* ordered RuGe0.25Si0.75 (R3): GGA-PBEsol volume 13.2 Å³ per atom
* LiIO3 (P6_3): MACE-MPA-0 (machine-learned potential) volume 13.9 Å³ per atom; vs expt.: volume 13.44 Å³/atom (diffraction)